MACE-MPA-0 (machine-learned potential) gives Ti4CrC2N3 (I4mm) (remark: not the ground state) an average volume per atom of 10 A^3/atom.

vdW-DF2 predicts that In4AlP3Sb2 (I-4m2) has a lowest zone-center optical phonon frequency (negative if imaginary) of 34.02 cm^-1.

HSE06+D3(BJ) gives NbWMoSe6 (No. 8) (at 3 GPa) a density of states within about 0.2 eV of the Fermi energy of 0.299 states/eV per atom.

DFT-PBEsol gives ScTlS2O8 (No. 164) (remark: doubtful) a hole conductivity effective mass (directional harmonic mean) of 2.963 m_0.

DFT-PBEsol gives UPd5Al2 (No. 139) (+2.25% biaxial strain parallel to (110)) a net spin moment of 0.3 μB per atom.

DFT-HSE06 predicts that IrGe4 (No. 152) (-4.5% biaxial strain parallel to (0001)) has a calculated VBM–CBM gap of 0.0 eV.

SevenNet-0+D3(BJ) (machine-learned potential) gives lanthanum tantalate (LaTaO4) (No. 36) (+3% uniaxial strain parallel to [100]) an average volume per atom of 14 A^3/atom. Experimentally, unstrained LaTaO4 (Cmc21) has a volume of 13.72 Å³/atom (diffraction).

DFT-r2SCAN predicts that Ca3GeO5 (P-43m) (-1.5% biaxial strain in the (001) plane, other dimensions held) (remark: doubtful) has a hole conductivity effective mass (directional harmonic mean) of 2.004 m_0.

DFT-r2SCAN predicts that cubic Pb2ScNbO6 (Fm-3m) has an average volume per atom of 13 A^3/atom.

DFT-r2SCAN gives Cs2Hg2Br2I3Cl (No. 6) (-0.8% uniaxial strain parallel to [001]) an electron band mass of 0.62 m_0.

PET-OMat-S (machine-learned potential) gives CoNiPd4 (Amm2) an average volume per atom of 14 A^3/atom.

DFT-PBEsol predicts that BeZnTe2 (No. 115) (+1.5% equibiaxial strain in (001), other strain components zero) has a mean nearest-neighbour distance of 2.522 Å, a minimum distance from Be to its nearest neighbors of 2.487 Å and a first-shell Be bond distance (max.) of 2.487 Å.

DFT-r2SCAN predicts that NbIrCo2 (No. 38) has a lattice parameter a of 4.227 Å, a b lattice parameter of 5.345 Å, a c of 9.166 Å, a ρ of 12.93 g/cm^3 and a mean nearest-neighbour distance of 2.554 Å.

DFT-r2SCAN gives Ti2Sn (No. 194) (+2.4% shear, axes [1-100] and [0001]) (remark: doubtful: the average over energy may be far from the value at the Fermi level itself, and can even change the other way) a density of states within about 0.2 eV of the Fermi energy of 0.477 states/eV per atom.

PET-OMat-S (machine-learned potential) predicts that KNi2IO6 (No. 146) (remark: not the ground state) has a bulk modulus B0 of 101 GPa.

DFT-r2SCAN predicts that HfGeO4 (I-4m2) has an average volume per atom of 12 A^3/atom. In experiments on HfGeO4 (I41/a), the volume is 10.34 Å³/atom (diffraction).

r2SCAN-L predicts that Na2LaSbSe4 (No. 10) has an E_form of -1.3 eV atom⁻¹.

AM05 gives Li2MnSiSe4 (No. 121) (+2.25% biaxial strain parallel to (001)) a maximum atom-resolved spin moment of 4.264 μ_B.

DFT-PBEsol gives SRO (SrRuO3) (No. 62) a calculated VBM–CBM gap of 0.0 eV. In the lab, it shows a band gap of 0 eV (a metal, no gap).

GLLB-SC gives Cu2GaAlS4 (No. 82) (+3% uniaxial strain parallel to [110]) a calculated minimum direct energy gap of 2.817 eV.

DFT-r2SCAN predicts that Rb3MnCl5 (No. 140) has a calculated VBM–CBM gap of 4.0 eV.

PBEsol+DMFT gives Ti4PtGa (I422) a max. long-lived d moment (PM state) of 0.233 μ_B, a highest instantaneous on-site magnetic moment of the d electrons of 1.659 μ_B and a QP mass enhancement of 1.230.

DFT-PBEsol gives CoIrNiAl (No. 47) a bulk modulus B0 of 216 GPa.

PET-OMat-S (machine-learned potential) gives BaAuP (No. 119) a lowest zone-center optical phonon frequency (negative if imaginary) of 35.15 cm^-1.

DFT-PBEsol predicts that La6UO12 (No. 148) (+1% biaxial strain parallel to (0001)) has an E(ε) − E(0) of 2.446 meV atom⁻¹ and an average in-plane stress (tensile positive) of 2.367 GPa.

HSE06+D3(BJ) gives C4H3F2N (No. 61) (at 2 GPa) a calculated VBM–CBM gap of 4.5 eV.

DFT-r2SCAN predicts that rosiaite (lead metaantimonate) (at 5 GPa) has a volumetric strain of -4.651 %.

DFT-PBEsol gives Y3FeMg5 (P-62m) (on the lattice of Y3FeIn5) a net spin moment of 0.3 μB per atom.

v2-sregTM predicts that Co3CuAl2 (P3m1) (at 6 GPa) has a density of states within about 0.2 eV of the Fermi energy of 0.644 states/eV per atom, a DOS spin polarization near EF of -33.92 % and a maximum atom-resolved spin moment of 1.426 μ_B.

MACE-MPA-0 (machine-learned potential) gives TaMoSi2C4 (P3m1) an E_form of 0.1 eV atom⁻¹.

DFT-PBEsol gives Fr2NaLiSe2 (No. 115) a static εr of 11.

DFT-r2SCAN predicts that ZnY2Cu2 (No. 127) has a ρ of 6.155 g/cm^3, a mean nearest-neighbour distance of 2.679 Å, a lattice parameter a of 7.256 Å, a c of 3.794 Å and an average nearest-neighbor distance at the 14-coordinate Zn site of 3.237 Å.